We ran optB88-vdW on orthorhombic Sn2GeSiN4 (Pmc2_1, no. 26) (remark: doubtful: it includes the strain energy of another functional's geometry) and found that its energy of formation is -0.23 eV per atom.
As measured, unstrained C (graphite, P63/mmc) has a highest zone-centre phonon of 1587 cm⁻¹ (single crystal, E1u mode, infrared-active). When hexagonal graphite (C) (+3% biaxial strain in the (0001) plane) is calculated with GFN1-xTB (tight binding) (remark: doubtful: differences from other cells or methods may come from unequal k-meshes, smearings or other settings; without LO-TO splitting), the top optical phonon is 1246 cm⁻¹.
When monoclinic ZnPb2S2Se (Cm, no. 8) is calculated with LDA, the hole mass (harmonic mean over directions) is 0.413 m_e.
When monoclinic Ge4S2SeTe (C2/m, no. 12) is calculated with MACE-MPA-0 (machine-learned potential), the volume is 22.4 Å³ per atom.
When B2 RuAl (Pm-3m) is calculated with GGA-PBE, the density of states within about 0.2 eV of the Fermi level is 0.821 states/eV per atom, the mean Fermi velocity is 5.394 10⁵ m/s, the Drude plasma energy (mean over directions) is 7.692 eV and the resistivity times mean free path, ρλ (mean over directions) is 5.614 10⁻¹⁶ Ω m².
When rhombohedral WLa2Te6 (R-3, no. 148) (at 1.5 GPa) is calculated with LAK, the density of states within about 0.2 eV of the Fermi level is 0.544 states/eV per atom.
We ran GGA-PBEsol on MoGeHf (I4mm) and found that its density of states within about 0.2 eV of the Fermi level is 0.440 states/eV per atom and its mean Fermi velocity is 3.252 10⁵ m/s.
We ran MACE-MPA-0 (machine-learned potential) on monoclinic VTiTa2C4 (P2/m, no. 10) and found that its volume is 10.4 Å³ per atom.
In experiments on unstrained MgSiN2 (wurtzite-type superstructure, orthorhombic, Pna21), the band gap is 5.6 eV (powder, X-ray absorption and emission spectroscopy). We ran GGA-PBEsol on chalcopyrite MgSiN2 (+0.5% uniaxial strain along [001]) and found that its computed band gap is 3.37 eV.
We ran GGA-PBE on tetragonal TiPbO3 and found that its computed band gap is 1.92 eV.
Experimentally, unstrained Zn13Fe (C2/m) has a volume of 14.66 Å³/atom (293 K, diffraction). We ran CHGNet 0.3.0 (machine-learned potential) on zeta phase Zn13Fe (+0.5% biaxial strain in the (001) plane) and found that its volume is 14.7 Å³ per atom.
We ran LDA on MnHgSSe (R3m) (remark: not the ground state) and found that its net moment is 1.20 μB per atom.
We ran GGA-PBEsol on hexagonal close-packed Zr (at 2 GPa) and found that its change in volume is -1.950 %.
When trigonal GaAlN2 (P3m1, no. 156) (-3% biaxial strain in the (11-20) plane) is calculated with r²SCAN+rVV10, the volume is 10.4 Å³ per atom.
We ran PET-OMat-S (machine-learned potential) on rhombohedral Sn3ZrS8 (R-3m, no. 166) (-0.8% uniaxial strain along [0001]) and found that its lowest optical phonon at the zone centre (negative if imaginary) is 14.87 cm⁻¹.
When orthorhombic SiGe7 (Pmm2, no. 25) (+2% biaxial strain in the (100) plane) is calculated with GGA-PBE, the longest distance from Ge to its first shell of neighbours is 2.537 Å and the strain normal to the (100) plane is -1.005 %.